Computed values

With DFT (LDA), we obtain for Au_Cd (site 1 of 2) in Cd2HgSe3 [R3] (1 in every 8 substituted) (remark: doubtful) a M_tot per cell of 0.001 Bohr magnetons and a maximum local spin moment of 0.000 Bohr magnetons.
With PET-MAD-S 1.6 (machine-learned potential), we obtain for Nb3VB4 [Cm] a vt (polycrystal) of 5.156 km s⁻¹ and a Debye temperature ΘD from the average sound velocity of 762.5 K.
With vdW-DF2, we obtain for the (10-10) surface plane of Y3AsS2 [P-3m1] (3.4 Å thick film) (remark: doubtful: it includes the strain energy of another functional's geometry) a surface energy γ of 1.08 J m⁻².
With DFT-r2SCAN, we obtain for Au_Zn (12-fold site) in Zr3Zn3N [Fd-3m] (1 in every 12 substituted) a density of states within about 0.4 eV of the Fermi energy of 0.611 states/eV per atom.
With DFT-r2SCAN, we obtain for ordered SrMn2Si0.5Ge1.5 [Amm2] a heat of formation of -0.45 eV/atom.
With DFT-PBEsol, we obtain for Hf_Zr in ZrPt6Sn [P4/mmm] (1 in every 4 substituted) a substitution energy E_sub of -0.15 eV.
Calculations on UIrSi3 [I4mm] with MS0 yield a magnetic moment per atom of 0.49 μ_B/atom. As measured, it has a saturation moment per atom of 0.132 μB (single crystal, in a saturating field, along c, 2 K, magnetisation).
Calculations on YAgS2 [P3m1] with DFT-HSE06 yield a calculated band gap Eg of 3.19 eV.